| Formula | Symmetry | System | lab value | Method | Remark | Result |
|---|---|---|---|---|---|---|
| ordered Ba0.5Ca0.5H2 | Pmn21, orthorhombic | - | - | PBEsol+D3(BJ) | - | direction-averaged hole mass m_h (harmonic mean) 1.067 m0 |
| Ga4TeSe3 | P3m1 | - | - | PET-OMAD-S+D3(BJ) (machine-learned potential) | - | cell volume per atom 24.1 A^3/atom |
| K2GeF6 | P-3m1 | +0.75% uniaxial strain along [0001] | - | r2SCAN meta-GGA | doubtful | direction-averaged hole mass m_h (harmonic mean) 6.527 m0 |
| Ga2NP | P-3m1, trigonal | - | - | rev-vdW-DF2 | - | density of states N(E) averaged over approximately E_F ± 0.2 eV 0.337 states/eV per atom; average Fermi velocity 8.800 10⁵ m/s |
| InAl3C3 | P-6m2 | -0.5% uniaxial strain along [0001] | - | DFT-LDA | - | cell volume per atom 13.1 A^3/atom |
| Cd2SeTe | P3m1 | - | - | bond-order (force field) | without LO-TO splitting | highest phonon wavenumber at q = 0 (without LO–TO splitting) 215 1/cm |
| Cu4BiAs3S4 | Pm, monoclinic | -1.6% isotropic strain within the (001) plane | - | SevenNet-l3i5 (machine-learned potential) | - | cell volume per atom 20.6 A^3/atom |
| B12PbSn | P4/mmm | - | - | DFT (PBEsol) | - | theoretical lowest direct bandgap 0.760 eV |
| α-quartz-type aluminium phosphate | - | +1.6% (0001) biaxial strain, out-of-plane dimension fixed | - | DFT (PBEsol) | - | mean nearest-neighbour distance 1.570 Å; min. Al–1NN distance 1.745 Å; longest Al bond length in the first coordination shell 1.748 Å |
| AuCuPb4Sn4 | C2, monoclinic | - | - | DFT (PBE) | - | density of states N(E) averaged over approximately E_F ± 0.2 eV 0.481 states/eV per atom |
| ordered Si0.25Ge0.75 | P3m1, trigonal | +0.75% isotropic strain within the (0001) plane | - | DFT-LDA | - | a-axis length 3.950 Å; unit cell dimension c 12.84 Å; crystal density 4.708 g/cm3; mean nearest-neighbour distance 2.405 Å; min. Ge–1NN distance 2.373 Å; longest Ge bond length in the first coordination shell 2.446 Å |
| ordered Ge0.5Si2.5N4 | R-3m, rhombohedral | under 3 GPa pressure | - | HSE06@PBE | - | theoretical E_gap 3.76 eV |
| BaSr2Ta3O9 | P4/mmm, tetragonal | - | - | MACE-MPA-0 (machine-learned potential) | - | cell volume per atom 13.6 A^3/atom |
| sodium bismuth sulfide (NaBiS2) | I41/amd, tetragonal | - | NaBiS2 (alloy, Fm-3m): band gap = 1.4 eV (nanostructure, optical absorption) | PBE+D3(BJ) | - | theoretical lowest direct bandgap 0.924 eV |
| CoCdZn2O4 | Pm, monoclinic | - | - | DFT (PBE) | - | enthalpy of formation -1.11 eV/atom |
| LaCuS2 | P21/c | -1% uniaxial strain along [010] | - | DFT (PBE) | - | conduction-band effective mass 0.50 m0 |